Crystal & Symmetry & Case & Method & Result & measured \\
\hline
BaCaPBr & R-3m & - & DFT (LDA) & reciprocal of the direction-averaged inverse hole effective mass 3.883 mₑ & - \\
ZrSn₂S₂Se₄ & P3m1 & uniaxial ε_[0001] = +2.4%, ε⊥ = 0 & r²SCAN+D3(BJ) & frequency of the lowest Γ-point optical mode (negative values denote imaginary frequencies) 16.88 cm⁻¹ & - \\
PdAuCoSn₂ & P3m1 & - & DFT (r2SCAN) & mean atomic volume 18.1 Å³/atom & - \\
MgHgTe₂ & P3m1 & - & DFT-PBEsol & heat of formation -0.47 eV atom⁻¹ & - \\
In₅Sb₃As₂ & C2 & - & HISS & average electron effective mass 0.04 mₑ & - \\
CsRbCdZnF₆ & F4̄3m & - & MS2 & average electron effective mass 0.42 mₑ & - \\
CoAl2 & Fm-3m & on the lattice of PtAl2 & vdW-DF-C09 & DOS within ~0.2 eV of EF 0.736 states/eV per atom; average vF 5.037 10⁵ m/s; largest single-site spin moment (m_max) 0.000 μ_B & - \\
NiSi (nickel monosilicide) & Pmmn & - & hybrid DFT (HSE06) & mean atomic volume 11.3 Å³/atom & NiSi (Pnma): volume = 12.10 Å³/atom (diffraction) \\
delta-Al₃Ni₂ & - & under uniaxial strain of -3% in the [112̄0] direction & MACE-MPA-0 (machine-learned potential) & frequency of the lowest Γ-point optical mode (negative values denote imaginary frequencies) 181.8 cm⁻¹ & - \\
Y₆Pb₃O₂ & I4/mmm & - & MACE-MPA-0 (machine-learned potential) & incompressibility 55 GPa & - \\
Ag4Li2InGa & Cmmm & on the lattice of Ag4Zn2InGa & hybrid DFT (HSE06) & frequency of the lowest Γ-point optical mode (negative values denote imaginary frequencies) 43.03 cm⁻¹ & - \\
Ba₂Sr₃LaCa₆ & I4mm & - & HSE12s & DOS within ~0.4 eV of EF 1.341 states/eV per atom & - \\
Y₂Si₃ & Fdd2 & - & DFT-PBEsol & mean atomic volume 18.8 Å³/atom & - \\
IrRu₃ & P6₃/mmc & - & WC & DOS within ~0.2 eV of EF 0.863 states/eV per atom & - \\
Ta₄W & I4/m & - & hybrid DFT (HSE06) & heat of formation -0.06 eV atom⁻¹ & - \\
In₂Ga₂P₃Sb & Amm2 & - & hybrid DFT (HSE06) & heat of formation -0.30 eV atom⁻¹ & - \\